r²SCAN run on VMoN (No. 74) finished: heat of formation = -0.68 eV/atom
HSE06+BSE run on orthorhombic tridymite (SiO2) (No. 20), -1% uniaxial strain along [001] finished: binding energy of the first direct exciton = 1.319 eV, real part of the complex refractive index at 589 nm with excitonic effects = 1.531; vs lab value: unstrained SiO2 (quartz, P3121): refractive index 1.547 (single crystal, at 589 nm); unstrained SiO2 (α-quartz, P3121): exciton binding energy 0.6 eV (single crystal, approximate, absorption edge minus first exciton peak)
PBEsol run on CaSnF6 (No. 225) finished: lowest optical phonon frequency at Γ (imaginary shown as negative) = -28.48 cm⁻¹, average electronic part of the relative permittivity = 1.912, directionally averaged long-wavelength refractive index = 1.383, refractive index difference ne − no = 0.000
rVV10 run on WMo2Se2Te4 (No. 156), -1% biaxial strain in the (0001) plane finished: total energy per atom referenced to zero strain = 2.484 meV per atom, average in-plane stress (tensile positive) = -1.593 GPa
PBEsol+U run on LiZnSbO4 (No. 82) finished: Voigt–Reuss–Hill shear modulus = 15.34 GPa, E_VRH = 41.42 GPa, elastic modulus C11 = 44.84 GPa, elastic modulus C12 = 39.80 GPa, elastic modulus C13 = 54.61 GPa
HSE06 run on cubic Zr2C (Fd-3m) (remark: doubtful: it includes the strain energy of another functional's geometry) finished: heat of formation = -0.79 eV/atom
PBEsol run on Ba4Tl3InBi3As (Cm) finished: vL (polycrystal) = 2.636 km s⁻¹, polycrystalline shear wave velocity = 1.455 km s⁻¹, ΘD (elastic) = 144.8 K
r2SCAN+D3(BJ) run on BaCaAu2Ag2 (No. 164), at 2 GPa finished: mean density of states in a window of roughly ±0.2 eV centred on EF = 0.286 states/eV per atom
r²SCAN run on GaAl6Sb3As4 (No. 12) finished: mean density of states in a window of roughly ±0.4 eV centred on EF = 0.330 states/eV per atom
HSE06 run on Pb2Zn2SSe3 (No. 160) finished: theoretical smallest direct gap = 1.733 eV
PBEsol run on TiZr3N4 (Pmmm) finished: V/N = 11.2 Å³/atom
PBEsol run on NaLiBF5 (C2/c) finished: ΘD (elastic) = 385.5 K
HSE06 run on Ba3V2O8 (R-3m), +1.5% uniaxial strain along [1-100], other dimensions held finished: theoretical smallest direct gap = 5.527 eV; vs lab value: unstrained Ba3V2O8 (rhombohedral, R-3m): optical gap 4.0 eV (fundamental absorption boundary, optical absorption)
LDA run on Ni2Al3 (No. 194) finished: V/N = 14.1 Å³/atom
SevenNet-l3i5 (machine-learned potential) run on rock-salt BaO, +2.4% biaxial strain in the (001) plane finished: total energy per atom referenced to zero strain = 9.068 meV per atom, average in-plane stress (tensile positive) = 2.583 GPa
GAM run on Hf2Zr2CN3 (No. 65) finished: V/N = 12.2 Å³/atom
BEEF-vdW run on Ta2O5 (No. 59) finished: V/N = 14.3 Å³/atom; vs lab value: Ta2O5 (Pmmm): volume 12.73 Å³/atom (diffraction)
PBEsol run on InGaAl2N4 (No. 160) finished: lowest optical phonon frequency at Γ (imaginary shown as negative) = 83.88 cm⁻¹
PET-MAD-S 1.6 (machine-learned potential) run on Cd4STe3 (I-42m) finished: Voigt–Reuss–Hill shear modulus = 13.68 GPa, E_VRH = 37.00 GPa, elastic modulus C11 = 52.69 GPa, elastic modulus C12 = 36.45 GPa, elastic modulus C13 = 36.65 GPa, elastic modulus C33 = 51.97 GPa
PBEsol run on Sc4S3O3 (No. 5) finished: polycrystalline shear wave velocity = 3.900 km s⁻¹, ΘD (elastic) = 506.1 K
HSE06 run on Ag2In4Ni2Bi3Sb (No. 5) finished: mean density of states in a window of roughly ±0.4 eV centred on EF = 0.377 states/eV per atom
r2SCAN+SOC run on KTiF2Cl2 (No. 123) finished: mean density of states in a window of roughly ±0.2 eV centred on EF = 0.356 states/eV per atom, highest spin moment of any atom = 0.904 Bohr magnetons, maximum absolute m_orb over all atomic sites = 0.026 Bohr magnetons
r2SCAN+rVV10 run on GeSb2Te4 (No. 160), +1% biaxial strain in the (0001) plane finished: lowest optical phonon frequency at Γ (imaginary shown as negative) = 34.86 cm⁻¹
r²SCAN run on Ba5Se4Te (Immm) finished: theoretical smallest direct gap = 2.264 eV
PBEsol run on TaPt2Cu (No. 139) finished: K0 = 265 GPa
PBEsol run on EuGe2-type CaSi2 finished: ΘD (elastic) = 436.8 K
LDA run on NbTe2 (No. 160) finished: theoretical electronic band gap = 0.00 eV; vs lab value: NbTe2 (phase not stated): band gap 0 eV (metallic, no gap)
HSEsol run on Cs2SbOF5 (No. 107) finished: theoretical electronic band gap = 4.98 eV
SevenNet-l3i5 (machine-learned potential) run on Mn2OsC6As6 (No. 162) finished: lowest optical phonon frequency at Γ (imaginary shown as negative) = -222.3 cm⁻¹
HSE06 run on CdZn5STe3Se2 (No. 8) finished: V/N = 26.3 Å³/atom
r²SCAN run on Y3ZnNiCuAl3 (No. 174) finished: V/N = 19.1 Å³/atom
PBEsol run on Zr2GeC (R-3m) finished: heat of formation = -0.85 eV/atom